DFT results

Q: What does revPBE give for Pb6Ge5Sn (P3m1)?
A: The calculated electronic band gap is 0.0 eV.

Task: estimate the PBE+U result for VNbO4 (Pmn21) (+2.25% uniaxial deformation along [010]).
Answer: net magnetization 0.3 μB per atom

Q: What does PBEsol+D3(BJ) give for Ga5P2As2Sb (Cm) (-4.5% biaxial strain in the (001) plane, other dimensions held) (remark: doubtful)?
A: The hole effective mass (harmonic mean over directions) is 0.166 mₑ.

Task: estimate the PET-OMat-S (machine-learned potential) result for NiPt2TiSi4 (Pm) (+1% uniaxial deformation along [010]).
Answer: volume per atom 15 Å3/atom

Task: estimate the PET-MAD-S 1.6 (machine-learned potential) result for lead zirconate (PbZrO3) (Amm2) ((100) plane strained biaxially by -3%).
Answer: total energy per atom referenced to zero strain 24.41 meV/atom and avg. in-plane stress (+ = tension) -9.713 GPa

Q: What does DFT-PBE give for ordered In0.5Al0.5P0.5Sb0.5 (R3m)?
A: The density of states within about 0.2 eV of the Fermi energy is 0.067 states/eV per atom.

Task: estimate the DFT-PBEsol result for PbSiGe2 (P-4m2).
Answer: cell parameter a 4.152 angstrom, lattice parameter c 6.006 angstrom, ρ_calc 6.104 g/cc, mean distance to the closest neighbouring atom 2.512 angstrom, shortest center-to-vertex distance in the Ge coordination polyhedron 2.457 angstrom and largest Ge–ligand distance in the first coordination shell 2.676 angstrom

Task: estimate the DFT-PBEsol result for Pb3SnTi2O9 (P4/mmm).
Answer: me* 0.68 mₑ

Q: What does DFT (LDA) give for SnCSi (C2/m) (remark: without LO-TO splitting)?
A: The maximum zone-center phonon frequency (no LO-TO splitting) is 1005 cm^-1.

Task: estimate the SevenNet-0 (machine-learned potential) result for Ni3Si5Bi (P3m1).
Answer: elastic stiffness constant C11 143.5 GPa, elastic stiffness constant C12 100.1 GPa, elastic stiffness constant C13 76.12 GPa, elastic stiffness constant C33 128.1 GPa and elastic stiffness constant C44 0.88 GPa

Task: estimate the DFT (r2SCAN) result for ordered Ta0.5Nb0.5W2.5Mo0.5 (R3m).
Answer: volume per atom 16 Å3/atom

Task: estimate the DFT-PBEsol result for ordered SrHf0.5Ti0.5O3 (I4/m) (remark: without LO-TO splitting).
Answer: maximum zone-center phonon frequency (no LO-TO splitting) 823 cm^-1

Task: estimate the DFT (LDA) result for Au4AgIn2Sn (Pmm2) (-0.75% uniaxial strain along [100]).
Answer: density of states within about 0.2 eV of the Fermi energy 0.326 states/eV per atom

Task: estimate the GLLB-SC result for thortveitite-type scandium disilicate.
Answer: hole effective mass (harmonic mean over directions) 3.202 mₑ

Task: estimate the DFT-PBE result for mercury telluride (HgTe) (F-43m) (+1.6% strain along the [110] axis, no transverse cell relaxation) (remark: without LO-TO splitting).
Answer: maximum zone-center phonon frequency (no LO-TO splitting) 95 cm^-1
As measured, HgTe (zinc blende, F-43m) has a highest zone-centre phonon of 116 cm⁻¹ (film, 1.5 K, resonant Raman scattering).

Task: estimate the PET-MAD-S 1.6 (machine-learned potential) result for SnInPt (F-43m) (+2.4% uniaxial deformation along [001]).
Answer: volume per atom 22 Å3/atom